At the DFT (LDA) level, a 2D sheet of monoclinic CdSnI3Br in Cm (1L) (remark: doubtful: it includes the strain energy of another functional's geometry) shows a formation energy per atom of -0.85 eV atom⁻¹.
According to DFT (PBE), trigonal PbSiC2 in P3m1 has a cell volume per atom of 14.3 Å³ per atom.
According to DFT (r2SCAN), a slab cut parallel to the (001) plane of Ba2IrO4 (~13 Å thick, indexed on the ordered crystal's axes) has a vacuum work function of 2.10 eV.
According to DFT (LDA), the (10-10) surface of wurtzite ZnO in P63mc (8.4 Å film) has an ionisation energy of 6.28 eV. When the (10-10) surface of ZnO (P63mc) is measured, the ionisation energy is 7.82 eV ((10-10) face).
According to TPSS, Al at the Ge position (next to 1 Ge and 3 Si) in trigonal SnGe2Si5 in P3m1 (1-in-8 replacement) (remark: doubtful: it includes the strain energy of another functional's geometry) has a substitutional energy of 0.06 eV.
At the AM05 level, hcp Al in P63/mmc shows a density of states within about 0.4 eV of the Fermi energy of 0.420 states/eV per atom and a largest normal-mode wavenumber at the simulation cell's Brillouin-zone center of 321.9 cm^-1.
At the r²SCAN+D3(BJ) level, a 2D sheet of trigonal ZrSSe in P3m1 (3-layer-thick film) shows a mean NN distance of 2.606 angstrom, a geometric thickness (center to center of the outermost atoms) of 15.06 angstrom and a mean interlayer d-spacing of 6.029 angstrom.
According to DFT (LDA), the (110) facet of Pt2Mo-type VNi2 (4.1 Å thick film) (remark: doubtful: it includes the strain energy of another functional's geometry) has a specific surface energy of 2.83 J/m².